Calculated properties

crystal; symmetry; system; expt.; theory; remark; result
Ca2SnO4; Pbam; (100) surface, 8.6 Å film; -; rigid-ion Morse (force field); -; surface energy 1.70 J/m²
monoclinic In₄Se₃S; Cm; nanosheet, 2 layers; -; r2SCAN+D3(BJ); -; hole mass (harmonic mean over directions) 3.271 m_e
orthorhombic ZnMg₃O₄; Cmmm; Ag substitutional on Zn, 1 in 4; -; PBE+D3(BJ); -; "net spin moment of the cell 1 μB; largest spin moment on one atom 0.409 μB"
rhombohedral Hg₂Cd₃S₃Se₂; R3m; I substitutional on S (next to 4 Cd), 1 in 12; -; r2SCAN; -; substitution energy 0.91 eV
MgZn3O4; Pm-3m; neutral Mg vacancy, 32-atom cell; -; PBEsol; -; "mean outward shift of the defect site's first shell of neighbours 0.118 Å; largest shift of a host atom 0.118 Å"
monoclinic Al₂GaIn₂Sb₅; Cm; neutral vacant Sb site (next to 1 Al and 3 Ga), 30-atom cell, from the pure elements; -; PBE; doubtful; formation energy 2.76 eV
rhombohedral Li₄SSe(11-20); R-3m; 8.3 Å film; -; revTPSS; doubtful: it includes the strain energy of another functional's geometry; surface energy 0.47 J/m²
monoclinic NbTaY₆O₁₄; C2/m; -; -; PBEsol; -; "mean distance from Ta to its 6 nearest neighbours 1.978 Å; mean distance from Nb to its 6 nearest neighbours 1.976 Å"
trigonal HfSiC₂; P3m1; Al substitutional on Si (site 1 of 2), 1 in 8; -; r2SCAN; -; "lattice constant a 3.338 Å; lattice constant c 10.95 Å; mean distance from the doped site to its 4 nearest neighbours 2.057 Å; change in volume per atom 0.886 %"
cubic Pa₄S₇O; P-43m; -; -; MACE-MPA-0 (machine-learned potential); -; highest zone-centre vibration of the computed cell 301.3 cm⁻¹
monoclinic CoIrSi₂; P2₁; -; -; PBE; without LO-TO splitting; highest zone-center phonon frequency 406 cm⁻¹
Ga2B2SbP3; Fmm2; -; -; PBE; -; formation energy -0.03 eV per atom
orthorhombic PbGe₃O₈; Immm; neutral vacant Ge site (site 2 of 2), 24-atom cell; -; PBEsol; doubtful; largest spin moment on one atom 0.763 μB
trigonal SrSi₂(11-20); P-3m1; 5.9 Å film; -; PBEsol; -; "mean distance to the nearest neighbour 2.698 Å; distance between the film's outermost nuclei 4.517 Å; shortest distance between two atoms 2.362 Å"
trigonal Mg₃S₂Se; P-3m1; Te substitutional on Se, 1 in 4; -; MACE-MPA-0+D3(BJ) (machine-learned potential); -; substitution energy 1.59 eV
ScGaO3; R3c; neutral Li interstitial, 40-atom cell, from the pure elements; -; PBE; doubtful: it includes the strain energy of another functional's geometry; formation energy 1.42 eV
trigonal Te(0001); P3₁21; 8.0 Å film; Te (A8, P3121): work function 4.76 eV (photoelectric); r2SCAN+D3(BJ); -; work function 4.67 eV
trigonal AlAgS₂(11-20); P3m1; 15.7 Å film; bulk AlAgS2 (I-42d): band gap 3.13 eV (single crystal, room-temperature gap); PBE+D3; -; computed band gap 1.61 eV
Sr2HfTiO6; I4/m; (100) surface, 8.5 Å film; -; PBE+U; -; ionization potential 5.73 eV
WMo7N8; Pmm2; P substituting for N (site 3 of 4), 6.25% P; -; PBEsol; -; density of states within about 0.4 eV of the Fermi level 0.426 states/eV per atom
Ag6ZnIn; P4/mmm; neutral Zn vacancy, 32-atom cell, from the pure elements; -; PBEsol; doubtful: it includes the strain energy of another functional's geometry; formation energy 1.36 eV
bcc Fe(001); Im-3m; 9.8 Å film; Fe (bcc, Im-3m): mean surface energy 2.1 J/m²; WC; doubtful: it includes the strain energy of another functional's geometry; surface energy 3.01 J/m²
cubic Si₃Ge₅; P-43m; -; -; PBE0; -; computed band gap 1.58 eV
GaB3Sb4; P-43m; -; -; LDA; doubtful: the k-mesh, or the interpolation on it, may be too coarse; "shear modulus (Hill average) 56.83 GPa; Young's modulus (Hill average) 141.0 GPa; elastic constant C11 152.4 GPa; elastic constant C12 59.76 GPa; elastic constant C44 65.16 GPa; Poisson's ratio (Hill average) 0.241"